DFT results

C6H4F8N2O6 [P-1]
functional: r²SCAN+D3(BJ)
formation energy: -0.87 eV per atom

PdPt5 [#12], under 7.5 GPa
functional: DFT (r2SCAN)
longest distance from Pt to its first shell of neighbours: 2.786 Å
change in volume: -2.668 %

CuCrO2 [P63/mmc], +1.5% biaxial strain in the (0001) plane
functional: MACE-MPA-0 (machine-learned potential)
energy relative to the unstrained cell: 3.627 meV/atom
mean in-plane stress, positive in tension: 3.298 GPa

Hf2RuPdP2 [Ama2]
functional: LAK
remark: doubtful: it includes the strain energy of another functional's geometry
formation energy: -0.74 eV per atom

Nb12MoW3 [#139], under biaxial strain of +1% in the (001) plane, other dimensions fixed
functional: DFT (r2SCAN)
density of states within about 0.4 eV of the Fermi level: 1.106 states/eV per atom
energy relative to the unstrained cell: 4.422 meV/atom
mean in-plane stress, positive in tension: 4.344 GPa

WTaPd4 [#123]
functional: EAM (force field)
remark: doubtful: it relaxed to a cell whose proportions differ from the given one's by over 8%
volume: 16.1 Å³ per atom

Li4Pd2GaAl [#187]
functional: DFT (r2SCAN)
formation energy: -0.45 eV per atom

SrY2H8 [P4/mmm]
functional: mBEEF
formation energy: -0.50 eV per atom

Ti2ZrMoTe8 [#10]
functional: r²SCAN+rVV10
density of states within about 0.4 eV of the Fermi level: 0.394 states/eV per atom
spin polarisation near the Fermi level: 19.03 %
largest spin moment on one atom: 1.940 μB

Ga4Se3S [#8], shear strain of +1.5% between the [010] and [100] directions
functional: r²SCAN+D3(BJ)
mean distance to the nearest neighbour: 2.405 Å
shortest distance from S to its first shell of neighbours: 2.344 Å
longest distance from S to its first shell of neighbours: 2.361 Å

Na3TeF [Pm-3m]
functional: hybrid DFT (HSE06)
lattice constant a: 4.691 Å
density: 3.468 g/cm³
mean distance to the nearest neighbour: 2.540 Å
shortest distance from Na to its first shell of neighbours: 2.345 Å
longest distance from Na to its first shell of neighbours: 2.345 Å
experimental value: a = 4.703 Å (powder, X-ray diffraction)

Ag2SbAlSe4 [#40]
functional: MACE-MPA-0 (machine-learned potential)
lowest optical phonon at the zone centre (negative if imaginary): -37.17 cm⁻¹

RaAg2SiS4 [I222], on the lattice of RaAg2SiSe4
functional: PBE0
calculated smallest direct gap: 3.482 eV

Nb2Au [#12]
functional: DFT (r2SCAN)
mean distance from the Nb site to its first shell of neighbours: 2.961 Å

GaB4AsSb4 [Cm], -2.4% biaxial strain in the (001) plane
functional: DFT (r2SCAN)
volume: 18.3 Å³ per atom

double perovskite LiLa2NbO6, +0.5% uniaxial deformation along [001]
functional: DFT (PBEsol)
energy relative to the unstrained cell: 0.111 meV/atom
uniaxial stress, positive in tension: 0.687 GPa

In2ScAlO6 [#12]
functional: DFT (PBEsol)
formation energy: -2.39 eV per atom

Ni3Sn2In [#63]
functional: DFT (PBEsol)
volume: 16.8 Å³ per atom

CrTaF6 [#123], P4/mmm ordering, 33% unlike pairs
functional: DFT (PBEsol)
calculated band gap: 0.00 eV

PtCuAl2 [#44], using the NiCuAl2 cell parameters
functional: DFT (PBEsol)
calculated band gap: 0.00 eV

LaAlGa2O6 [#148]
functional: HSE06+BSE
refractive index at 589 nm with excitons: 1.931

TiPdAu [I4mm]
functional: r²SCAN+rVV10
remark: doubtful: it includes the strain energy of another functional's geometry
formation energy: -0.64 eV per atom

Ni3Sb [#139]
functional: DFT (PBEsol)
elastic Debye temperature: 354.7 K

C4H16Cl6N2Pt [#71], -2.4% strain along the [100] axis, no transverse cell relaxation
functional: WC
remark: doubtful
electron effective mass: 2.38 electron masses

HfMo3N2 [#99]
functional: DFT (r2SCAN)
bulk modulus: 288 GPa

CrFeNi6 [#123]
functional: DFT (r2SCAN)
magnetic moment: 1.13 μB per atom

HfRu2Cu [#123]
functional: PET-OMat-S (machine-learned potential)
volume: 14.9 Å³ per atom

Ta2Sn3Te10 [#164]
functional: r²SCAN+D3(BJ)
density: 7.240 g/cm³
mean distance to the nearest neighbour: 2.884 Å
lattice constant a: 3.960 Å
lattice constant c: 33.67 Å
mean distance from the Te site to its 3 nearest neighbours: 2.884 Å

LiAlSe2 [#122]
functional: DFT (PBEsol)
hole mass (harmonic mean over directions): 0.536 m_e

NaBeSb [#129], using the NaBeAs cell parameters
functional: DFT (PBEsol)
hole mass (harmonic mean over directions): 0.205 m_e

Pb3HgS3Se [#160]
functional: PET-OMAD-S (machine-learned potential)
lowest optical phonon at the zone centre (negative if imaginary): 36.68 cm⁻¹

Co5Ge3 [Cmmm], +2.4% biaxial strain in the (010) plane, other dimensions held
functional: DFT (PBEsol)
magnetic moment: 0.11 μB per atom